DFT results

BaSr4N2Se2 (space group C2/m, monoclinic), at the lattice parameters of BaSr4N2S2
functional: r²SCAN+D3(BJ)
remark: without LO-TO splitting
ω_max(Γ): 398 cm⁻¹

YInN2 (space group P3m1, trigonal)
functional: GGA-PBEsol
remark: without LO-TO splitting
ω_max(Γ): 524 cm⁻¹

Al2In2PAsSb2 (space group Cm, monoclinic), -0.5% strain applied along the [100] axis
functional: HSE
remark: without LO-TO splitting
ω_max(Γ): 358 cm⁻¹

WSTe (space group P3m1, trigonal)
functional: r²SCAN+rVV10
remark: without LO-TO splitting
ω_max(Γ): 367 cm⁻¹

Ca2BiSb2 (space group Immm, orthorhombic), biaxial ε∥ = -2.4%, (100) plane
functional: rev-vdW-DF2
remark: without LO-TO splitting
ω_max(Γ): 192 cm⁻¹

half-Heusler ZrPdGe (space group F-43m, cubic)
functional: GGA-PBEsol
remark: without LO-TO splitting
ω_max(Γ): 219 cm⁻¹

TiZr2S2Se4 (space group C2/m, monoclinic), biaxial ε∥ = +2.25%, (010) plane
functional: r²SCAN+D3(BJ)
remark: without LO-TO splitting
ω_max(Γ): 316 cm⁻¹

In3Al2Sb2As3 (space group R3m, rhombohedral), +1% strain applied along the [1-100] axis
functional: PET-MAD-S 1.6 (machine-learned potential)
remark: without LO-TO splitting
ω_max(Γ): 356 cm⁻¹

Ag2CuGaF6 (space group C2/m)
functional: GGA-PBEsol
remark: without LO-TO splitting
ω_max(Γ): 580 cm⁻¹

orthorhombic perovskite YInO3, biaxial ε∥ = +0.8%, (010) plane
functional: GGA-PBEsol
remark: without LO-TO splitting
ω_max(Γ): 598 cm⁻¹
experiment: unstrained YInO3 (P63cm): highest zone-centre phonon 611 cm⁻¹ (powder, 295 K, Raman)

HfVS2Se2 (space group C2/m)
functional: rVV10
remark: without LO-TO splitting
ω_max(Γ): 320 cm⁻¹

KLaO2 (space group P63/mmc, hexagonal)
functional: r²SCAN+D3(BJ)-ATM
remark: without LO-TO splitting
ω_max(Γ): 446 cm⁻¹

GeV2S4Se2 (space group P-3m1, trigonal)
functional: r²SCAN+rVV10
remark: without LO-TO splitting
ω_max(Γ): 417 cm⁻¹

BaMn2Sb2 (space group I4/mmm, tetragonal)
functional: GGA-PBEsol
remark: not the ground state; without LO-TO splitting
ω_max(Γ): 212 cm⁻¹

AgNCO (space group P21/m, monoclinic), biaxial ε∥ = -1%, (001) plane
functional: r²SCAN+D3(BJ)
remark: without LO-TO splitting
ω_max(Γ): 2249 cm⁻¹
experiment: unstrained AgNCO (P21/m): highest zone-centre phonon 2152 cm⁻¹ (powder, FT-IR absorption)

ScIn2AlN4 (space group Cmmm, orthorhombic)
functional: GGA-PBEsol
remark: without LO-TO splitting
ω_max(Γ): 649 cm⁻¹

LaLuAg2Cu2Zn6 (space group Imm2, orthorhombic), biaxial ε∥ = -0.8%, (010) plane
functional: r²SCAN
remark: without LO-TO splitting
ω_max(Γ): 242 cm⁻¹

Ga2AlBN4 (space group P-42m, tetragonal)
functional: PET-OMAD-S (machine-learned potential)
remark: without LO-TO splitting
ω_max(Γ): 751 cm⁻¹

ZrCo2P2 (space group P-3m1, trigonal), under uniaxial strain of +3% in the [11-20] direction, other dimensions fixed
functional: HSE
remark: without LO-TO splitting
ω_max(Γ): 415 cm⁻¹

NaLi2BrI2 (space group I4/mmm, tetragonal), at p = 4 GPa
functional: AM05
remark: without LO-TO splitting
ω_max(Γ): 227 cm⁻¹

Cd5HgS6 (space group P31m)
functional: r²SCAN
remark: without LO-TO splitting
ω_max(Γ): 294 cm⁻¹

CuAlSe2 (space group P3m1)
functional: PET-MAD-S 1.6 (machine-learned potential)
remark: without LO-TO splitting
ω_max(Γ): 432 cm⁻¹

Li2TlPO4 (space group I-42m)
functional: GGA-PBEsol
remark: without LO-TO splitting
ω_max(Γ): 960 cm⁻¹

CaTlSbBr2Cl4 (space group C2), +1.5% uniaxial strain along [001]
functional: GGA-PBEsol
remark: without LO-TO splitting
ω_max(Γ): 238 cm⁻¹